DFT results

Na5TlCo2Hf2V6O24 (space group No. 5); HSE; calculated E_gap: 3.6 eV
Nd2YMgO5Cl (space group No. 14); r2SCAN+rVV10; enthalpy of formation: -3.5 eV atom⁻¹
Ga2(CN2)3 (space group R-3c); HSE; calculated minimum direct energy gap: 3.10 eV; calculated band gap in the presence of spin-orbit coupling: 3.07 eV; ρ_calc: 3.40 g/cm³; energy above the convex hull of competing phases: 230 meV per atom
Fe4Co2GaBi2 (space group No. 63); r²SCAN; enthalpy of formation: 0.1 eV atom⁻¹
TlGd4Al3Ta2O16 (space group No. 7); r2SCAN+rVV10; ρ_calc: 8.17 g/cm³; energy above the convex hull of competing phases: 29 meV per atom; atomization energy per atom: 6.97 eV atom⁻¹
Ag2CuVO4 (space group No. 9); r²SCAN; incompressibility: 76 GPa
VAsO4 (space group No. 63), (110) slab; r²SCAN; surface formation energy: 0.2 J m⁻²
Zn3N2 (space group C2/m); HSE; calculated E_gap: 0.5 eV [lab value: Zn3N2 (cubic anti-bixbyite, Ia-3): optical gap = 1.31 eV (film, optical transmittance and reflectance)]
Mn2P (space group No. 62); r²SCAN; enthalpy of formation: -0.6 eV atom⁻¹
Ca6MgO7 (space group No. 148); r²SCAN; rigidity modulus: 84 GPa; elastic modulus (E): 204 GPa
CdSnAsP (space group No. 24); HSE; calculated E_gap: 0.8 eV
W2Ni3Si (space group No. 166), (0001) slab, slab: large; r²SCAN; meta-GGA (r2SCAN) adsorption energy for *N: -1.03 eV
La4Gd12Al16O47 (space group Pm); r²SCAN; incompressibility: 192 GPa
MoZn4In7Sn4P16 (space group No. 81); r²SCAN; magnetization M: 0.0 μ_B/atom
VFeOsAl (space group F-43m); HSE; calculated minimum direct energy gap: 1.24 eV; calculated band gap in the presence of spin-orbit coupling: 0.70 eV
Co3Ta2Te10 (space group No. 12), (201) slab, without spin polarization; r2SCAN+rVV10; surface formation energy: 0.3 J m⁻²
tetragonal AgGaS2; HSE; calculated E_gap: 2.3 eV [lab value: band gap = 2.69 eV (chalcopyrite, 300 K, direct)]
Ba5NiBi3 (space group No. 193), (0001) slab; r²SCAN; surface formation energy: 0.3 J m⁻²
Sr3MgCdSb2Te2 (space group No. 160); r2SCAN+rVV10; ρ_calc: 5.00 g/cm³; energy above the convex hull of competing phases: 0 meV per atom; atomization energy per atom: 3.52 eV atom⁻¹
LiCuAlBS4 (space group No. 7); DD-RSH-CAM with spin-orbit coupling; calculated smallest vertical gap relative to the band gap Eg, both from DD-RSH-CAM: 0.16 eV
HgSe6S2 (space group No. 1), without spin polarization; r2SCAN+rVV10; ρ_calc: 5.20 g/cm³; atomization energy per atom: 2.51 eV atom⁻¹
ScOI (space group Pmmn); HSE; magnetization M: 0.0 μ_B/atom
Al2Ge5O13 (space group P-1); DD-RSH-CAM with spin-orbit coupling; calculated E_gap: 6.1 eV
TiRe2Si2 (space group No. 139); r²SCAN; rigidity modulus: 182 GPa; elastic modulus (E): 442 GPa